r²SCAN+rVV10 predicts that Sr2Bi2S7 (space group Imma) (at 8 GPa) (remark: doubtful) has an electronic DOS in a window of about ±0.4 eV centered on the Fermi energy of 0.264 states/eV per atom.

r²SCAN gives Hf3PtS4Te4 (space group #160) (on the lattice of Re3PtS4Te4) an electronic DOS in a window of about ±0.4 eV centered on the Fermi energy of 0.192 states/eV per atom.

GGA-PBEsol gives Li5MnPt6 (space group #71) (spins alternating (001) planes) an electronic DOS in a window of about ±0.4 eV centered on the Fermi energy of 0.514 states/eV per atom and a maximum atom-resolved spin moment of 3.427 μB.

DFT-LDA predicts that Sn5S6Te4 (space group #156) has an electronic DOS in a window of about ±0.4 eV centered on the Fermi energy of 0.326 states/eV per atom.

GGA-PBEsol predicts that Cu6BiSbSe8 (space group #38) (+3.6% biaxial strain in the (001) plane, other dimensions held) (remark: doubtful: the average over energy may be far from the value at the Fermi level itself, and can even change the other way) has an electronic DOS in a window of about ±0.4 eV centered on the Fermi energy of 0.613 states/eV per atom.

vdW-DF-C09 gives triclinic CuWO4 (+1% uniaxial strain along [001]) an electronic DOS in a window of about ±0.4 eV centered on the Fermi energy of 0.396 states/eV per atom.

r²SCAN gives Sr2LaFe3O9 (space group #164) (+1% biaxial strain in the (0001) plane) an electronic DOS in a window of about ±0.4 eV centered on the Fermi energy of 0.213 states/eV per atom, a near-EF spin polarization of -5.31 %, a maximum atom-resolved spin moment of 3.539 μB, a total energy per atom referenced to zero strain of 2.116 meV per atom and an avg. in-plane stress (+ = tension) of 3.256 GPa. In experiments on unstrained Sr2LaFe3O9 (P-3c1), the ordered moment is 3.28 μB (for Fe, 5 K, neutron powder diffraction).

HSE gives SrRh2SiGe (space group Cm) an electronic DOS in a window of about ±0.4 eV centered on the Fermi energy of 0.234 states/eV per atom.

GGA-PBEsol predicts that NiPdIn2 (space group Pmm2) has an electronic DOS in a window of about ±0.4 eV centered on the Fermi energy of 0.416 states/eV per atom and a configurational energy (Pmmm ordering taken as zero) of 2.148 meV per atom.

optB88-vdW predicts that Ga2Al6N4Sb3As (space group Cm) (+4.5% uniaxial strain along [010], other dimensions held) has an electronic DOS in a window of about ±0.4 eV centered on the Fermi energy of 0.168 states/eV per atom.

DFT-LDA gives C4H9Sb7 (space group #11) (remark: doubtful: the cells may differ in a second way, such as a distortion that only some of them made, so their differences needn't come from the stated change) an electronic DOS in a window of about ±0.4 eV centered on the Fermi energy of 0.146 states/eV per atom.

DFT-LDA gives Ge2Si11C (space group Imm2) an electronic DOS in a window of about ±0.4 eV centered on the Fermi energy of 0.065 states/eV per atom.